According to BLYP, NaZrPO5 in C2/c (+3.6% biaxial strain in the (001) plane) (remark: doubtful) has an average electron effective mass of 1.57 m0.
At the r²SCAN+rVV10 level, HfTiS3Se in Pm (remark: doubtful: it includes the strain energy of another functional's geometry) shows a formation enthalpy of -1.64 eV per atom.
According to WC, YInN2 in C2/m has a calculated electronic band gap of 1.18 eV.
At the HSE06+D3(BJ) level, Hf3S5Te in P31m shows a calculated electronic band gap of 1.49 eV.
According to r2SCAN, ZrPtNi3Pd in R3m has a density of states N(E) averaged over approximately EF ± 0.4 eV of 0.933 states/eV per atom.
According to LDA+U+SOC, CeAuOS in Cmme has a density of states N(E) averaged over approximately EF ± 0.2 eV of 1.915 states/eV per atom, a maximum site-projected spin moment of 0.593 Bohr magnetons and a largest absolute orbital contribution to an atom's magnetic moment of 0.675 Bohr magnetons.
At the PET-OMat-S (machine-learned potential) level, Al4N2PAs in R3m (+1.2% biaxial strain in the (11-20) plane) shows a volume of 15.9 Å3/atom.
According to HISS, C26H17F2NO4 in P-1 (at 2 GPa) has a calculated minimum vertical band gap of 3.925 eV.
At the PET-OMat-S (machine-learned potential) level, Sr3Pd7Cu2 in R-3m (at 2.5 GPa) shows a volume of 18.8 Å3/atom.
According to DD-RSH-CAM, BaSrCrNbO6 in F-43m (spins alternating (111) planes) has a calculated electronic band gap of 5.14 eV.
According to PBEsol, AuCuO in P21/m (+1% biaxial strain in the (100) plane) has a strain energy Es of 0.348 meV atom⁻¹ and a mean in-plane normal stress in the tension-positive convention of 0.408 GPa.
At the HSE06 level, Ti3Pd5 in P4/mmm (+1.2% uniaxial strain along [100]) shows a density of states N(E) averaged over approximately EF ± 0.2 eV of 0.467 states/eV per atom, a strain energy Es of 0.363 meV atom⁻¹ and an axial stress under uniaxial loading (tensile positive) of 0.577 GPa.
According to PBEsol, YPd5Al4 in P4/mmm has a volume of 15.2 Å3/atom.
According to SevenNet-l3i5+D3(BJ) (machine-learned potential), dysprosium pyrosilicate in C2/m has a volume of 13.1 Å3/atom. In experiments on Dy2Si2O7 (P-1), the volume is 12.03 Å³/atom (293 K, diffraction).
According to r2SCAN, AuCu3Sn4 in P-3m1 (+1% uniaxial strain along [11-20]) has a volume of 19.7 Å3/atom.
According to LDA, CsSrBi in P4/nmm (at 3 GPa) has a bulk modulus B of 30 GPa.
According to PBEsol, Nb6AlGaC2 in Amm2 (+1% biaxial strain in the (010) plane) has a density of states N(E) averaged over approximately EF ± 0.2 eV of 0.435 states/eV per atom, a strain energy Es of 2.528 meV atom⁻¹ and a mean in-plane normal stress in the tension-positive convention of 2.721 GPa.
At the PBEsol level, URh2Ge2 in I4/mmm (+0.8% uniaxial strain along [100]) shows a lattice parameter c of 10.33 angstrom, a crystallographic density Dx of 11.59 g/cm^3, a nearest-neighbor distance averaged over all atoms of 2.568 angstrom, a d_min(Rh–first shell) of 2.437 angstrom, a longest Rh bond length in the first coordination shell of 2.444 angstrom and a mean transverse strain ε_trans of -0.301 %. In experiments on unstrained URh2Ge2 (ThCr2Si2 type, I4/mmm), a = 4.155, c = 9.771 Å (polycrystal).
At the PBEsol level, Ta4VFe in C2/m shows a magnetization M of 0.01 μB per atom.
According to HSE06+D3(BJ), ZrSe3 in Cmcm (-2% biaxial strain in the (010) plane) has a calculated minimum vertical band gap of 1.079 eV.
According to r²SCAN+rVV10, Co2RuAl4 in R3m has a calculated electronic band gap of 0.00 eV.
At the PBEsol level, MnNiS2O8 in P-3m1 shows a Hill shear modulus of 37.57 GPa, a Young's modulus (Voigt–Reuss–Hill average) of 100.5 GPa, an elastic constant C11 of 199.9 GPa, an elastic constant C12 of 89.97 GPa, an elastic constant C13 of 68.69 GPa and an elastic constant C33 of 117.0 GPa.
According to rev-vdW-DF2, niobium metal (-1.6% biaxial strain in the (110) plane) has a volume of 17.9 Å3/atom. Experiment gives unstrained Nb (Im-3m) a volume of 18.07 Å³/atom (diffraction).
At the BLYP level, BaSrZn6In in P-3m1 (P-3m1 order with 100% unlike pairs) shows a density of states N(E) averaged over approximately EF ± 0.4 eV of 0.486 states/eV per atom.
At the PBEsol level, Ta3Nb2C5 in Immm (+2.25% biaxial strain in the (010) plane, other dimensions held) shows a density of states N(E) averaged over approximately EF ± 0.2 eV of 0.353 states/eV per atom, a strain energy Es of 28.80 meV atom⁻¹ and a mean in-plane normal stress in the tension-positive convention of 17.45 GPa.
At the r2SCAN level, Pb4Zn3Te7 in R3m (remark: doubtful: it includes the strain energy of another functional's geometry) shows a formation enthalpy of -0.34 eV per atom.
According to r2SCAN, MgCd2SSe2 in P3m1 has a mh* (harmonic average over directions) of 0.581 m0.
At the PBEsol+DMFT level, Heusler Co2FeGe in Fm-3m shows a largest paramagnetic-state d-shell local moment at long times of 2.575 Bohr magnetons and a max. d-shell μ_inst of 2.762 Bohr magnetons.
According to rev-vdW-DF2, NbSnS4 in C2/m has a calculated electronic band gap of 0.00 eV.
According to r²SCAN+rVV10, Rb2CoF6 in Fm-3m (-2.4% uniaxial strain along [001]) has a volume of 16.1 Å3/atom. Experimentally, unstrained Rb2CoF6 (Fm-3m) has a volume of 16.82 Å³/atom (diffraction).
At the M11 level, Cs2AuBi in Cmcm (-1.5% biaxial strain in the (100) plane) shows a calculated electronic band gap of 5.15 eV.
According to BEEF-vdW, BaV3O8 in C2/m has a formation enthalpy of -2.63 eV per atom.